At the r2SCAN meta-GGA level, wurtzite InP [P63mc] (-3% biaxial strain in the (10-10) plane) shows a lattice parameter c of 6.638 Å, a density of 4.885 g/cm3, a mean nearest-neighbour (NN) spacing of 2.519 Å, a minimum first-shell coordination distance d$_{min}$ of In of 2.519 Å, a maximum first-shell In–neighbour separation r$_{max}$ of 2.543 Å and an out-of-plane strain normal to (10$\bar{1}$0) of 2.309 %. In the lab, InP (P63mc) shows a = 4.142, c = 6.801 Å (nanostructure, X-ray diffraction). In the lab, unstrained InP (F-43m) shows a density of 4.79 g/cm³ (theoretical density). According to GGA-PBEsol, Al$_2$AsSb [P3m1] (-2.4% biaxial strain parallel to (10$\bar{1}$0)) has a lattice parameter c of 6.723 Å, a density of 4.128 g/cm3, a mean nearest-neighbour (NN) spacing of 2.489 Å, a minimum first-shell coordination distance d$_{min}$ of Sb of 2.588 Å, a maximum first-shell Sb–neighbour separation r$_{max}$ of 2.627 Å and an out-of-plane strain normal to (10$\bar{1}$0) of 1.726 %.